## Zr$_{4}$AsSeS$_{4}$ [Cm]
SevenNet-0 (machine-learned potential) results
average volume per atom: 22 Å3/atom

## Ta$_{4}$CN$_{3}$ [P$\bar{6}$m2], (11$\bar{2}$0) face, 7.4 Å film
hybrid DFT (HSE06) results
DOS near E$_{F}$ (about ±0.2 eV): 0.340 states/eV per atom

## TiS [I41md], (100) surface, 11.2 Å film
WC results
remark: doubtful: it includes the strain energy of another functional's geometry
surface energy: 2.1 J/m²

## YRh$_{2}$B$_{2}$C [I4/mmm], (100) face, 3.7 Å film
r²SCAN+SOC results
work function Φ: 4.1 eV

## ordered Mg$_{0.5}$Cd$_{0.5}$S [Pna2$_{1}$]
HSEsol results
theoretical minimum vertical band gap: 3.177 eV

## β-bismuth tantalate
DD-r²SCANH results
theoretical largest gap near E$_{F}$: 4.759 eV
theoretical occupied-unoccupied gap: 4.759 eV
experiment: band gap 3.06 eV (powder, UV-vis diffuse reflectance)

## alpha-Ta2C [P-3m1], Rh substituting for Ta, 1 in 18
hybrid DFT (HSE06) results
DOS near E$_{F}$ (about ±0.4 eV): 0.238 states/eV per atom

## MgSc$_{3}$In [Cmcm], (001) face, 4.6 Å film
DFT (r2SCAN) results
average nearest-neighbor distance: 3.014 Å
extent of the slab's atomic coordinates along the surface normal: 3.006 Å
minimum atomic pair distance r$_{min}$: 2.990 Å